First-principles data

[rVV10] ordered AlTe₀.₂₅Se₀.₂₅S₀.₅ (space group P3m1), at 1.5 GPa (remark: without LO-TO splitting): highest Γ-point phonon frequency = 456 cm-1
[PBEsol] cubic strontium titanate, at 6 GPa (remark: without LO-TO splitting): highest Γ-point phonon frequency = 569 cm-1; vs experiment: SrTiO3 (cubic perovskite, Pm-3m) at ambient pressure: highest zone-centre phonon 546 cm⁻¹ (earlier experimental reports)
[PBE] YbNaSe₂ (space group R3̄m), uniaxial [11̄00] strain of -3% (remark: without LO-TO splitting): highest Γ-point phonon frequency = 187 cm-1; vs experiment: unstrained YbNaSe2 (R-3m): highest zone-centre phonon 172.8 cm⁻¹ (single crystal, 3.3 K, Raman)
[RPBE] calcium carbide-II (remark: without LO-TO splitting): highest Γ-point phonon frequency = 1863 cm-1; vs experiment: highest zone-centre phonon 1874 cm⁻¹ (powder, Raman)
[GFN1-xTB (tight binding)] alpha-titanium (remark: without LO-TO splitting): highest Γ-point phonon frequency = 307 cm-1
[SevenNet-0 (machine-learned potential)] Mo₃Ta₃N₄ (space group P4mm), uniaxial [110] strain of +1% (remark: without LO-TO splitting): highest Γ-point phonon frequency = 562 cm-1
[PBEsol] NbTiSe₄ (space group Cmmm) (remark: without LO-TO splitting): highest Γ-point phonon frequency = 328 cm-1
[PET-MAD-S 1.6 (machine-learned potential)] ordered Sc₀.₂₅Ga₀.₅Al₀.₂₅N (space group P4̄2m) (remark: without LO-TO splitting): highest Γ-point phonon frequency = 716 cm-1
[PET-OMAD-S (machine-learned potential)] ordered Sn₀.₅Ge₀.₅Se₂, two-dimensional crystal, both in-plane lattice constants changed by +1.2% (remark: without LO-TO splitting): highest Γ-point phonon frequency = 267 cm-1
[PET-MAD-S 1.6 (machine-learned potential)] lead zirconate (PbZrO₃) (space group Amm2), biaxially strained by -1.5% in the (100) plane (remark: without LO-TO splitting): highest Γ-point phonon frequency = 592 cm-1
[MACE-MPA-0 (machine-learned potential)] GaBNSb (space group P3m1) (remark: without LO-TO splitting): highest Γ-point phonon frequency = 596 cm-1
[CHGNet 0.3.0+D3(BJ) (machine-learned potential)] HgZnSSe (space group P3m1) (remark: without LO-TO splitting): highest Γ-point phonon frequency = 269 cm-1
[PET-OMAD-S (machine-learned potential)] In2Ag4Cl5Br (space group P3m1) (remark: without LO-TO splitting): highest Γ-point phonon frequency = 206 cm-1
[r2SCAN+D3(BJ)] ScInCu₂O₄ (space group P3̄m1) (remark: without LO-TO splitting): highest Γ-point phonon frequency = 746 cm-1
[PBEsol] ordered Hg₀.₅Zn₀.₅Se (space group P3m1), uniaxial [0001] strain of +1% (remark: without LO-TO splitting): highest Γ-point phonon frequency = 203 cm-1
[MACE-MPA-0 (machine-learned potential)] AgPd2AuGe2 (space group P3m1) (remark: without LO-TO splitting): highest Γ-point phonon frequency = 165 cm-1
[SevenNet-0 (machine-learned potential)] CrVTi₄C₄ (space group C2/m) (remark: without LO-TO splitting): highest Γ-point phonon frequency = 672 cm-1
[PBE] tetragonal molybdenum digermanide (remark: without LO-TO splitting): highest Γ-point phonon frequency = 257 cm-1
[GFN1-xTB (tight binding)] MoSe2, sheet, +1% biaxial strain in its plane (remark: without LO-TO splitting): highest Γ-point phonon frequency = 298 cm-1
[PET-OMAD-S (machine-learned potential)] ordered AlAs₀.₅Sb₀.₅ (space group R3m), [11̄00]–[0001] shear strain: +2.25% (remark: without LO-TO splitting): highest Γ-point phonon frequency = 350 cm-1
[PET-OMat-S (machine-learned potential)] alpha-iron disilicide (remark: without LO-TO splitting): highest Γ-point phonon frequency = 533 cm-1
[PET-OMat-S+D3(BJ) (machine-learned potential)] Ga₃CaSr₂Ge₃H₃ (space group R3) (remark: without LO-TO splitting): highest Γ-point phonon frequency = 1171 cm-1
[PET-OMat-S (machine-learned potential)] MoWN₃F₃ (space group Cm) (remark: without LO-TO splitting): highest Γ-point phonon frequency = 893 cm-1
[vdW-DF-cx] AuBr (space group P42/ncm), -4.5% uniaxial strain along [100], other dimensions held (remark: without LO-TO splitting): highest Γ-point phonon frequency = 243 cm-1
[PET-MAD-S 1.6 (machine-learned potential)] CsAgO (space group I4/mmm) (remark: without LO-TO splitting): highest Γ-point phonon frequency = 491 cm-1
[LDA] fluorite calcium fluoride (remark: without LO-TO splitting): highest Γ-point phonon frequency = 339 cm-1; vs experiment: highest zone-centre phonon 323 cm⁻¹ (fluorite, single crystal, 300 K, Raman spectroscopy)
[GFN1-xTB (tight binding)] ordered TiS₁.₅Se₀.₅ (space group P3m1) (remark: doubtful: it relaxed to a cell whose proportions differ from the given one's by over 8%; without LO-TO splitting): highest Γ-point phonon frequency = 344 cm-1
[PBE+D3(BJ)] AlBiO3 (space group R-3), +1.2% biaxial strain in the (0001) plane (remark: without LO-TO splitting): highest Γ-point phonon frequency = 690 cm-1
[PBEsol] ordered MgS₀.₅Se₀.₅ (space group P4̄m2), biaxially strained by -2% in the (001) plane (remark: without LO-TO splitting): highest Γ-point phonon frequency = 338 cm-1
[MACE-MPA-0 (machine-learned potential)] ordered W₀.₁₂₅Mo₀.₈₇₅N (space group P3m1) (remark: without LO-TO splitting): highest Γ-point phonon frequency = 660 cm-1
[PET-OMAD-S (machine-learned potential)] Zr₃Hf₄N₇ (space group R3̄m) (remark: without LO-TO splitting): highest Γ-point phonon frequency = 566 cm-1
[r²SCAN] ThP2C (space group R-3m) (remark: without LO-TO splitting): highest Γ-point phonon frequency = 1132 cm-1